Calculated properties

nickel indium antimonide Ni4InSb in P-6m2, no. 187; DFT (LDA); ΔE_f -0.12 eV atom⁻¹
Ge2Se3S in P1, no. 1; DFT (LDA) (remark: doubtful: it includes the strain energy of another functional's geometry); ΔE_f -0.24 eV atom⁻¹
BiSb3SeTe5 in Cm, no. 8, two-dimensional structure, 1 ML; PBE+D3 (remark: doubtful: it includes the strain energy of another functional's geometry); ΔE_f -0.11 eV atom⁻¹
stumpflite (PtSb); PET-OMAD-S (machine-learned potential); ΔE_f -0.40 eV atom⁻¹ [experimental value: formation enthalpy -105 kJ/mol (298.15 K, direct synthesis calorimetry)]
ZrHf3S5Se3 in Cm, no. 8; r2SCAN+D3(BJ); ΔE_f -1.76 eV atom⁻¹
barium titanium tin oxide Ba2TiSnO6 in P4/mmm, no. 123; TPSS (remark: doubtful: it includes the strain energy of another functional's geometry); ΔE_f -2.73 eV atom⁻¹
Sn4Si4C5Ge3 in Pm; optB86b-vdW (remark: doubtful: it includes the strain energy of another functional's geometry); ΔE_f 0.48 eV atom⁻¹
WNbS2Se2 in Cm, no. 8, two-dimensional structure, 1 ML; rev-vdW-DF2 (remark: doubtful: it includes the strain energy of another functional's geometry); ΔE_f -0.81 eV atom⁻¹
tantalum tungsten silicide TaW2Si6 in C2/m, no. 12; DFT-r2SCAN; ΔE_f -0.33 eV atom⁻¹
yttrium indium aluminum oxide Y2InAlO6 in R3, no. 146; DFT-PBE; ΔE_f -2.83 eV atom⁻¹
Pb2Sn2SeS3 in P4/mmm, no. 123; BLYP; ΔE_f -0.48 eV atom⁻¹
tungsten nitride WN in P63mc, no. 186; DFT-PBE; ΔE_f -0.09 eV atom⁻¹ [experimental value: WN (δ, WC-type, P-6m2): formation enthalpy -24.5 kJ/mol (298 K)]
2H-WTe2, two-dimensional structure, 1 ML; rSCAN (remark: doubtful: it includes the strain energy of another functional's geometry); ΔE_f -0.08 eV atom⁻¹
Mo2SSe3 in C2/m, no. 12, two-dimensional structure, 1 ML; r2SCAN+rVV10 (remark: doubtful: it includes the strain energy of another functional's geometry); ΔE_f -0.75 eV atom⁻¹
Mn4Sb3As in P-6m2, no. 187; PW91 (remark: doubtful: it includes the strain energy of another functional's geometry); ΔE_f -0.04 eV atom⁻¹
Te3Se5 in Pm-3m, no. 221; DFT-r2SCAN; ΔE_f 0.18 eV atom⁻¹
Y2TaNbO8 in C2; MACE-MPA-0+D3(BJ) (machine-learned potential); ΔE_f -3.40 eV atom⁻¹
Al2Ga2InAsP4 in Cm, no. 8; PBE+D3 (remark: doubtful: it includes the strain energy of another functional's geometry); ΔE_f -0.45 eV atom⁻¹
Sc3InN4 in C2/m; DFT-PBE (remark: doubtful: it includes the strain energy of another functional's geometry); ΔE_f -1.39 eV atom⁻¹
titanium oxide TiO2 in P6222, no. 180; SevenNet-0 (machine-learned potential); ΔE_f -3.05 eV atom⁻¹ [experimental value: TiO2 (phase not stated): formation enthalpy -3.27 eV/atom (298 K)]
Ge2BiSbTe5 in Cm, no. 8; DFT (LDA) (remark: doubtful: it includes the strain energy of another functional's geometry); ΔE_f -0.03 eV atom⁻¹
defect chalcopyrite Al2CdTe4; PET-OMAD-S (machine-learned potential); ΔE_f -0.40 eV atom⁻¹
Ba2SrCa15 in C2/m; MACE-MPA-0 (machine-learned potential); ΔE_f 0.02 eV atom⁻¹
rubidium potassium sulfide RbKS3 in Cmc21, no. 36; PET-OMAD-S (machine-learned potential); ΔE_f -0.84 eV atom⁻¹